DFT results

Within r2SCAN+rVV10, Li2UBr6 (space group P-31c) is found to have a volume of 28.4 Å3/atom.

Within r2SCAN+rVV10, zincblende MgSe (space group F-43m) is found to have a volume of 26.0 Å3/atom.

NaGdCl4 (space group P-1) was studied in r2SCAN+rVV10, where its volume equals 24.8 Å3/atom.

Within r2SCAN+U, Ba2LaWO6 (space group C2/m) is found to have a volume of 16.1 Å3/atom.

Within r2SCAN, CuSbF7 (space group Imma) is found to have a volume of 15.7 Å3/atom.

Within r2SCAN, AgMnO4 (space group P2_1/c) is found to have a volume of 13.5 Å3/atom. In the lab, it shows a volume of 13.95 Å³/atom (diffraction).

Within r2SCAN, LiSbS2 (space group C2/c) is found to have a volume of 21.6 Å3/atom.

Cs5NaBi2 (space group P6_3/mmc) was studied in r2SCAN+rVV10, where its volume equals 55.2 Å3/atom.

Within r2SCAN, Ag2CrS2F (space group P-3m1) is found to have a volume of 16.4 Å3/atom.

Within r2SCAN+U, K2VO(P2O7) (space group P4bm) is found to have a volume of 14.3 Å3/atom. In experiments on it, the volume is 14.28 Å³/atom (diffraction).

Within r2SCAN, Ag3CrO4F (space group P-43m) is found to have a volume of 14.2 Å3/atom.

SmOF (space group R-3m) was studied in r2SCAN, where its volume equals 14.2 Å3/atom.

SiO2 (space group P21/c) was studied in r2SCAN, where its volume equals 14.2 Å3/atom. When SiO2 (P3121) is measured, the volume is 12.62 Å³/atom (diffraction).

Mg2MoO4 (space group P4_122) was studied in r2SCAN+U, where its volume equals 11.3 Å3/atom.

PdAuF5 (space group P-1) was studied in r2SCAN, where its volume equals 15.1 Å3/atom.

Na(CH4ON2)Cl·H2O (space group C2) was studied in r2SCAN+rVV10, where its volume equals 10.7 Å3/atom. Experimentally, it has a volume of 11.33 Å³/atom (293 K, diffraction).

Sr2PrSbO6 (space group P21/c) was studied in r2SCAN, where its volume equals 15.0 Å3/atom.

HgZnSe2 (space group Pmn2_1) was studied in r2SCAN+rVV10, where its volume equals 25.4 Å3/atom.

HoFeO3 (space group Pnma) was studied in r2SCAN+U, where its volume equals 11.2 Å3/atom. Experimentally, it has a volume of 11.22 Å³/atom (diffraction).

Within r2SCAN, RbLi(BH4)2 (space group Cmc2_1) is found to have a volume of 10.4 Å3/atom.

Within r2SCAN, GaAlN2 (space group P3m1) is found to have a volume of 10.9 Å3/atom.

Within r2SCAN, La2TeF4 (space group R-3m) is found to have a volume of 18.1 Å3/atom.

Within r2SCAN, AgIrS2 (space group P21/m) is found to have a volume of 19.6 Å3/atom.

TeO2 (space group Fdd2) was studied in r2SCAN, where its volume equals 16.0 Å3/atom. In experiments on TeO2 (P41212), the volume is 14.66 Å³/atom (diffraction).

CuHg2BS4 (space group I-4) was studied in r2SCAN, where its volume equals 19.2 Å3/atom.

CaMg2Sb2 (space group P-3m1) was studied in r2SCAN+rVV10, where its volume equals 28.1 Å3/atom. Measurements on it find a volume of 28.51 Å³/atom (diffraction).

WMoSeS3 (space group P3m1) was studied in r2SCAN+rVV10, where its volume equals 18.7 Å3/atom.

Within r2SCAN, Pd2O2F3 (space group C2/c) is found to have a volume of 11.4 Å3/atom.

BaBi2O4 (space group C2/m) was studied in r2SCAN+rVV10, where its volume equals 18.8 Å3/atom.

Within r2SCAN, Sr2AlO4 (space group I4/mmm) is found to have a volume of 12.9 Å3/atom.

Within r2SCAN+U, SrV7O12 (space group C2/m) is found to have a volume of 10.4 Å3/atom.

CdCrO4 (space group Cmcm) was studied in r2SCAN, where its volume equals 14.3 Å3/atom. When CdCrO4 (Cmcm) is measured, the volume is 14.29 Å³/atom (diffraction).